Simulation summary

formula; system; theory; volume per atom [A^3/atom]; measured
wurtzite BN; under biaxial strain of +3% in the (0001) plane; DFT-LDA; 6.1; unstrained BN (F-43m): volume = 5.91 Å³/atom (diffraction)
beta-SnS; -; rev-vdW-DF2; 24.1; SnS (Pnma): volume = 24.19 Å³/atom (diffraction)